Calculated properties

EAM (force field) predicts that PtNiAgCu$_5$ (Pmm2) (+1.5% [001] uniaxial strain) has a volume of 12.6 Å^3/atom.
PBE+D3 gives Mg$_2$AsCl (R3m) (under biaxial strain of +1.5% in the (0001) plane) a volume of 25.8 Å^3/atom.
rSCAN predicts that RuNiGe$_2$ (P2$_1$/m) (under biaxial strain of -1.2% in the (001) plane) has a volume of 14.0 Å^3/atom.
PET-OMAD-S (machine-learned potential) gives ZrTaW2N4 (R-3m) a volume of 10.5 Å^3/atom.
SevenNet-l3i5 (machine-learned potential) gives rock-salt lead telluride (Fm-3m) (at 1.5 GPa) a volume of 34.2 Å^3/atom. As measured, PbTe (Fm-3m) at ambient pressure has a volume of 29.18 Å³/atom (diffraction).
DFT-PBEsol gives lithium hexafluoromanganate(IV) (P-3m1) a volume of 10.2 Å^3/atom. Experimentally, it has a volume of 10.44 Å³/atom (diffraction).
DFT-PBE predicts that Sn$_3$Ge$_2$ (P4/mbm) has a volume of 24.8 Å^3/atom.
rVV10 gives chalcopyrite magnesium silicon arsenide a volume of 24.4 Å^3/atom.
DFT-PBEsol predicts that Ba$_3$In$_2$O$_6$ (I4/mmm) has a volume of 17.3 Å^3/atom. In the lab, it shows a volume of 17.33 Å³/atom (diffraction).
MACE-MPA-0 (machine-learned potential) predicts that Hf2ZrTi2N5 (Imm2) has a volume of 11.1 Å^3/atom.
DFT-PBEsol predicts that TaNb2N3 (Amm2) (+4.5% uniaxial strain along [010]) has a volume of 10.9 Å^3/atom.
MACE-MPA-0 (machine-learned potential) gives SnSi$_4$C$_5$ (I-4m2) (under biaxial strain of -0.75% in the (001) plane) a volume of 11.5 Å^3/atom.
PET-MAD-S 1.6 (machine-learned potential) predicts that Hf$_5$CuSn$_3$ (P6$_3$/mcm) (-2.4% [0001] uniaxial strain) has a volume of 19.9 Å^3/atom.
DFT-PBE predicts that Ga$_5$AlN$_6$ (P31m) (under biaxial strain of +0.75% in the (0001) plane) has a volume of 11.7 Å^3/atom.
DFT-r2SCAN predicts that AuGa$_4$ (Ccce) has a volume of 18.4 Å^3/atom.
EAM (force field) gives TiCuAl$_2$ (R3m) a volume of 15.9 Å^3/atom.
MACE-MPA-0 (machine-learned potential) gives Na2BiVO6 (R3) a volume of 12.5 Å^3/atom.
PET-OMAD-S (machine-learned potential) gives Hg$_3$Zn$_2$Se$_2$Te$_3$ (R3m) (-1.2% [11-20] uniaxial strain) a volume of 29.5 Å^3/atom.
DFT-PBE gives layered hexagonal aluminum nitride a volume of 9.9 Å^3/atom. When AlN (P63mc) is measured, the volume is 10.43 Å³/atom (diffraction).
DFT-PBEsol predicts that L12 YPt$_3$ has a volume of 16.8 Å^3/atom. When it is measured, the volume is 16.84 Å³/atom (diffraction).
SevenNet-0+D3(BJ) (machine-learned potential) gives TiBiO$_3$ (R-3) (remark: doubtful: it relaxed to a cell whose proportions differ from the given one's by over 8%) a volume of 14.6 Å^3/atom.
DFT-PBEsol gives RuCoCu4Al6 (P2/m) a volume of 13.5 Å^3/atom.
PBE+D4 predicts that TlGaP$_2$ (R3m) has a volume of 23.8 Å^3/atom.
DFT-PBEsol predicts that anti-Ruddlesden-Popper Ca$_4$Sb$_2$O (under biaxial strain of -0.8% in the (001) plane) has a volume of 24.6 Å^3/atom. In the lab, unstrained Ca4Sb2O (I4/mmm) shows a volume of 25.53 Å³/atom (diffraction).
SevenNet-l3i5 (machine-learned potential) predicts that lanthanum tantalate (Cmmm) has a volume of 15.1 Å^3/atom. In the lab, LaTaO4 (Cmc21) shows a volume of 13.70 Å³/atom (diffraction).
LAK gives Hf$_3$SnO$_8$ (P2/m) (at 3 GPa) a volume of 12.4 Å^3/atom.
EAM (force field) predicts that Fe2Co3Pt3 (P-4m2) has a volume of 12.4 Å^3/atom.
PBE+D3(BJ) predicts that MnBi$_2$Se$_2$Te$_2$ (R3m) has a volume of 27.8 Å^3/atom.
DFT (LDA) predicts that HfZrCN (R3m) (-2.25% biaxial strain in the (0001) plane) has a volume of 11.5 Å^3/atom.
DFT (LDA) predicts that Ti3C2Si (P63/mmc) has a volume of 11.6 Å^3/atom. Experimentally, it has a volume of 12.06 Å³/atom (diffraction).
DFT-PBEsol predicts that Pb$_2$BiNbO$_6$ (P4/mmm) (at 6 GPa) has a volume of 14.4 Å^3/atom.
PET-MAD-S 1.6 (machine-learned potential) predicts that GaSb (P4/mmm) (remark: doubtful: it relaxed to a cell whose proportions differ from the given one's by over 8%) has a volume of 23.6 Å^3/atom.